Computed values

Formula  Space group  Case  measured  Theory  Result
Ho₂NiAl₃  R3̄m  element: Ni  -  r2SCAN, harmonic  lowest zone-centre optical mode frequency calculated with r2SCAN (negative if imaginary) 106 1/cm; largest vibrational wavenumber at the Brillouin-zone centre (r2SCAN, LO shift omitted) 387 1/cm; lowest cell-doubling phonon frequency (r2SCAN, negative if imaginary) 74 1/cm; softest unstable phonon frequency calculated with the r2SCAN functional (negative, or 0 if there is none) 0 1/cm; maximum phonon frequency (r2SCAN) 388 1/cm; ⟨ωph⟩ (r2SCAN) 182 1/cm
SrPa2O6  Immm  -  -  r2SCAN, harmonic  lowest zone-centre optical mode frequency calculated with r2SCAN (negative if imaginary) 98 1/cm; largest vibrational wavenumber at the Brillouin-zone centre (r2SCAN, LO shift omitted) 625 1/cm; lowest cell-doubling phonon frequency (r2SCAN, negative if imaginary) 67 1/cm; softest unstable phonon frequency calculated with the r2SCAN functional (negative, or 0 if there is none) 0 1/cm; maximum phonon frequency (r2SCAN) 647 1/cm; ⟨ωph⟩ (r2SCAN) 314 1/cm
Ra₂LaTaO₆  C2/m  -  -  r2SCAN, harmonic  lowest zone-centre optical mode frequency calculated with r2SCAN (negative if imaginary) 33 1/cm; largest vibrational wavenumber at the Brillouin-zone centre (r2SCAN, LO shift omitted) 787 1/cm; lowest cell-doubling phonon frequency (r2SCAN, negative if imaginary) 43 1/cm; softest unstable phonon frequency calculated with the r2SCAN functional (negative, or 0 if there is none) 0 1/cm; maximum phonon frequency (r2SCAN) 787 1/cm; ⟨ωph⟩ (r2SCAN) 250 1/cm
Au₂InSn₃  Pn3̄m  -  -  r2SCAN, harmonic  lowest zone-centre optical mode frequency calculated with r2SCAN (negative if imaginary) 26 1/cm; largest vibrational wavenumber at the Brillouin-zone centre (r2SCAN, LO shift omitted) 142 1/cm; lowest cell-doubling phonon frequency (r2SCAN, negative if imaginary) 22 1/cm; softest unstable phonon frequency calculated with the r2SCAN functional (negative, or 0 if there is none) 0 1/cm; maximum phonon frequency (r2SCAN) 142 1/cm; ⟨ωph⟩ (r2SCAN) 85 1/cm
LiAlSi2O6  I-4  -  -  r2SCAN+D4, harmonic  lowest zone-centre optical mode frequency calculated with r2SCAN (negative if imaginary) 89 1/cm; largest vibrational wavenumber at the Brillouin-zone centre (r2SCAN, LO shift omitted) 1130 1/cm; lowest cell-doubling phonon frequency (r2SCAN, negative if imaginary) 53 1/cm; softest unstable phonon frequency calculated with the r2SCAN functional (negative, or 0 if there is none) 0 1/cm; maximum phonon frequency (r2SCAN) 1172 1/cm; ⟨ωph⟩ (r2SCAN) 524 1/cm
perovskite yttrium scandate  -  -  -  r2SCAN, harmonic  lowest zone-centre optical mode frequency calculated with r2SCAN (negative if imaginary) 96 1/cm; largest vibrational wavenumber at the Brillouin-zone centre (r2SCAN, LO shift omitted) 666 1/cm; lowest cell-doubling phonon frequency (r2SCAN, negative if imaginary) 43 1/cm; softest unstable phonon frequency calculated with the r2SCAN functional (negative, or 0 if there is none) 0 1/cm; maximum phonon frequency (r2SCAN) 705 1/cm; ⟨ωph⟩ (r2SCAN) 340 1/cm
PdPtI₄  R3̄  -  -  r2SCAN+rVV10, harmonic  lowest zone-centre optical mode frequency calculated with r2SCAN (negative if imaginary) 28 1/cm; largest vibrational wavenumber at the Brillouin-zone centre (r2SCAN, LO shift omitted) 201 1/cm; lowest cell-doubling phonon frequency (r2SCAN, negative if imaginary) 17 1/cm; softest unstable phonon frequency calculated with the r2SCAN functional (negative, or 0 if there is none) 0 1/cm; maximum phonon frequency (r2SCAN) 201 1/cm; ⟨ωph⟩ (r2SCAN) 105 1/cm
ThRhGe  I4₁md  -  -  r2SCAN, harmonic  lowest zone-centre optical mode frequency calculated with r2SCAN (negative if imaginary) 51 1/cm; largest vibrational wavenumber at the Brillouin-zone centre (r2SCAN, LO shift omitted) 255 1/cm; lowest cell-doubling phonon frequency (r2SCAN, negative if imaginary) 33 1/cm; maximum phonon frequency (r2SCAN) 255 1/cm; ⟨ωph⟩ (r2SCAN) 118 1/cm; edge wavenumber ratio ν_high/ν_low for the first gap in the r2SCAN lattice vibration spectrum (1 in the absence of a gap) 1.27
bismuth bromide  Cmcm  -  -  r2SCAN+D4, harmonic  lowest zone-centre optical mode frequency calculated with r2SCAN (negative if imaginary) -46 1/cm; largest vibrational wavenumber at the Brillouin-zone centre (r2SCAN, LO shift omitted) 165 1/cm; lowest cell-doubling phonon frequency (r2SCAN, negative if imaginary) -44 1/cm; softest unstable phonon frequency calculated with the r2SCAN functional (negative, or 0 if there is none) -46 1/cm; maximum phonon frequency (r2SCAN) 178 1/cm
Ba₂MgUO₆  Fm3̄m  -  highest zone-centre phonon = 753 cm⁻¹ (powder, Raman)  r2SCAN, harmonic  lowest zone-centre optical mode frequency calculated with r2SCAN (negative if imaginary) -6 1/cm; largest vibrational wavenumber at the Brillouin-zone centre (r2SCAN, LO shift omitted) 751 1/cm; lowest cell-doubling phonon frequency (r2SCAN, negative if imaginary) 67 1/cm; maximum phonon frequency (r2SCAN) 751 1/cm; frequency of the octahedral tilting phonon from r2SCAN (imaginary values given as negative) -6 1/cm
BaPa₂O₆  P6₃/mmc  -  -  r2SCAN, harmonic  lowest zone-centre optical mode frequency calculated with r2SCAN (negative if imaginary) 37 1/cm; largest vibrational wavenumber at the Brillouin-zone centre (r2SCAN, LO shift omitted) 733 1/cm; lowest cell-doubling phonon frequency (r2SCAN, negative if imaginary) 23 1/cm; softest unstable phonon frequency calculated with the r2SCAN functional (negative, or 0 if there is none) 0 1/cm; maximum phonon frequency (r2SCAN) 733 1/cm; ⟨ωph⟩ (r2SCAN) 300 1/cm
FrSrSb  P4/nmm  -  -  r2SCAN+rVV10, harmonic  lowest zone-centre optical mode frequency calculated with r2SCAN (negative if imaginary) 31 1/cm; largest vibrational wavenumber at the Brillouin-zone centre (r2SCAN, LO shift omitted) 140 1/cm; lowest cell-doubling phonon frequency (r2SCAN, negative if imaginary) 13 1/cm; softest unstable phonon frequency calculated with the r2SCAN functional (negative, or 0 if there is none) 0 1/cm; maximum phonon frequency (r2SCAN) 154 1/cm; ⟨ωph⟩ (r2SCAN) 75 1/cm
Tm3Lu3AuBi2  P-62m  -  -  r2SCAN, harmonic  lowest zone-centre optical mode frequency calculated with r2SCAN (negative if imaginary) 58 1/cm; largest vibrational wavenumber at the Brillouin-zone centre (r2SCAN, LO shift omitted) 130 1/cm; lowest cell-doubling phonon frequency (r2SCAN, negative if imaginary) -14 1/cm; softest unstable phonon frequency calculated with the r2SCAN functional (negative, or 0 if there is none) -14 1/cm; maximum phonon frequency (r2SCAN) 144 1/cm
Sc₂GeF₈  Cc  -  -  r2SCAN+rVV10, harmonic  lowest zone-centre optical mode frequency calculated with r2SCAN (negative if imaginary) 34 1/cm; largest vibrational wavenumber at the Brillouin-zone centre (r2SCAN, LO shift omitted) 659 1/cm; lowest cell-doubling phonon frequency (r2SCAN, negative if imaginary) -64 1/cm; softest unstable phonon frequency calculated with the r2SCAN functional (negative, or 0 if there is none) -64 1/cm; maximum phonon frequency (r2SCAN) 674 1/cm
KAlS2  I-42d  -  -  r2SCAN, harmonic  lowest zone-centre optical mode frequency calculated with r2SCAN (negative if imaginary) 73 1/cm; largest vibrational wavenumber at the Brillouin-zone centre (r2SCAN, LO shift omitted) 454 1/cm; lowest cell-doubling phonon frequency (r2SCAN, negative if imaginary) -39 1/cm; softest unstable phonon frequency calculated with the r2SCAN functional (negative, or 0 if there is none) -39 1/cm; maximum phonon frequency (r2SCAN) 522 1/cm
LiTlO  P3m1  -  -  r2SCAN+rVV10, harmonic  lowest zone-centre optical mode frequency calculated with r2SCAN (negative if imaginary) 141 1/cm; largest vibrational wavenumber at the Brillouin-zone centre (r2SCAN, LO shift omitted) 381 1/cm; lowest cell-doubling phonon frequency (r2SCAN, negative if imaginary) 17 1/cm; softest unstable phonon frequency calculated with the r2SCAN functional (negative, or 0 if there is none) 0 1/cm; maximum phonon frequency (r2SCAN) 517 1/cm; ⟨ωph⟩ (r2SCAN) 240 1/cm
ordered TlMg₀.₅Hg₀.₅F₃  Fm3̄m  -  -  r2SCAN, harmonic  lowest zone-centre optical mode frequency calculated with r2SCAN (negative if imaginary) -27 1/cm; largest vibrational wavenumber at the Brillouin-zone centre (r2SCAN, LO shift omitted) 492 1/cm; lowest cell-doubling phonon frequency (r2SCAN, negative if imaginary) 17 1/cm; softest unstable phonon frequency calculated with the r2SCAN functional (negative, or 0 if there is none) -27 1/cm; maximum phonon frequency (r2SCAN) 512 1/cm; frequency of the octahedral tilting phonon from r2SCAN (imaginary values given as negative) -27 1/cm
RbTeF₅  I4mm  -  -  r2SCAN, harmonic  lowest zone-centre optical mode frequency calculated with r2SCAN (negative if imaginary) 14 1/cm; largest vibrational wavenumber at the Brillouin-zone centre (r2SCAN, LO shift omitted) 625 1/cm; lowest cell-doubling phonon frequency (r2SCAN, negative if imaginary) -10 1/cm; maximum phonon frequency (r2SCAN) 643 1/cm
ordered BaHf₀.₅Zr₀.₅O₃  Fm3̄m  -  -  r2SCAN, harmonic  lowest zone-centre optical mode frequency calculated with r2SCAN (negative if imaginary) 43 1/cm; largest vibrational wavenumber at the Brillouin-zone centre (r2SCAN, LO shift omitted) 808 1/cm; lowest cell-doubling phonon frequency (r2SCAN, negative if imaginary) 82 1/cm; softest unstable phonon frequency calculated with the r2SCAN functional (negative, or 0 if there is none) 0 1/cm; maximum phonon frequency (r2SCAN) 808 1/cm; ⟨ωph⟩ (r2SCAN) 280 1/cm
Zn₂Se₂·5H₂O  C2  -  -  r2SCAN+D4, harmonic  lowest zone-centre optical mode frequency calculated with r2SCAN (negative if imaginary) 62 1/cm; largest vibrational wavenumber at the Brillouin-zone centre (r2SCAN, LO shift omitted) 3594 1/cm; lowest cell-doubling phonon frequency (r2SCAN, negative if imaginary) 21 1/cm; softest unstable phonon frequency calculated with the r2SCAN functional (negative, or 0 if there is none) 0 1/cm; maximum phonon frequency (r2SCAN) 3616 1/cm; ⟨ωph⟩ (r2SCAN) 1015 1/cm
cadmium hydroxide  Pmn2₁  -  Cd(OH)2 (P-3m1): highest zone-centre phonon = 3607 cm⁻¹ (powder, infrared absorption)  r2SCAN+D4, harmonic  lowest zone-centre optical mode frequency calculated with r2SCAN (negative if imaginary) 48 1/cm; largest vibrational wavenumber at the Brillouin-zone centre (r2SCAN, LO shift omitted) 3711 1/cm; lowest cell-doubling phonon frequency (r2SCAN, negative if imaginary) 31 1/cm; softest unstable phonon frequency calculated with the r2SCAN functional (negative, or 0 if there is none) 0 1/cm; maximum phonon frequency (r2SCAN) 3711 1/cm; ⟨ωph⟩ (r2SCAN) 834 1/cm
Cs₂PtAu₂(CN)₄  C2/m  -  -  r2SCAN, harmonic  lowest zone-centre optical mode frequency calculated with r2SCAN (negative if imaginary) 17 1/cm; largest vibrational wavenumber at the Brillouin-zone centre (r2SCAN, LO shift omitted) 2209 1/cm; lowest cell-doubling phonon frequency (r2SCAN, negative if imaginary) -24 1/cm; softest unstable phonon frequency calculated with the r2SCAN functional (negative, or 0 if there is none) -24 1/cm; maximum phonon frequency (r2SCAN) 2211 1/cm
LiCa2Zn  Fm-3m  -  -  r2SCAN, harmonic  lowest zone-centre optical mode frequency calculated with r2SCAN (negative if imaginary) 97 1/cm; largest vibrational wavenumber at the Brillouin-zone centre (r2SCAN, LO shift omitted) 275 1/cm; lowest cell-doubling phonon frequency (r2SCAN, negative if imaginary) 63 1/cm; softest unstable phonon frequency calculated with the r2SCAN functional (negative, or 0 if there is none) 0 1/cm; maximum phonon frequency (r2SCAN) 281 1/cm; ⟨ωph⟩ (r2SCAN) 146 1/cm